DFT results

At the PBE0 level, O32 Ta1 Zr15 (P1) shows a mean atomic volume of 11.7 Å³/atom.
At the r2SCAN+rVV10 level, Au2 O4 Sr1 (I4_1/a) shows a mean atomic volume of 13.8 Å³/atom. When Au2 O4 Sr1 (I41/a) is measured, the volume is 13.88 Å³/atom (diffraction).
At the r2SCAN+U+rVV10 level, Cu1 Mg5 O6 (C2/m) shows a mean atomic volume of 9.3 Å³/atom.
At the r2SCAN level, Co1 Zr2 (Fd-3m) shows a mean atomic volume of 18.6 Å³/atom. Experiment gives Co1 Zr2 (I4/mcm) a volume of 18.62 Å³/atom (diffraction).
According to r2SCAN+rVV10, Cd1 Hg2 S4 Zn1 (I-42m) has a mean atomic volume of 23.7 Å³/atom.
At the HSE06 level, Sr7Ag8Be(AsO4)8 (P1) shows a mean atomic volume of 15.1 Å³/atom.
At the HSEsol level, As32 Ge1 Mg8 Si16 Zn7 (I-4) shows a mean atomic volume of 22.2 Å³/atom.
According to r2SCAN+rVV10, reidite-type HfSiO4 has a mean atomic volume of 9.7 Å³/atom. Measurements on HfSiO4 (I41/amd) find a volume of 10.73 Å³/atom (diffraction).
According to r2SCAN+rVV10, ordered SnSe0.25S0.75 (Pm) has a mean atomic volume of 25.3 Å³/atom.
At the r2SCAN level, Ni15 Si24 Ti1 (P3m1) shows a mean atomic volume of 13.2 Å³/atom.
At the r2SCAN level, Ba2 O6 Sr1 Te1 (R-3) shows a mean atomic volume of 15.9 Å³/atom.
According to r2SCAN, Ag2 Ca3 Cl8 (C2/m) has a mean atomic volume of 27.0 Å³/atom.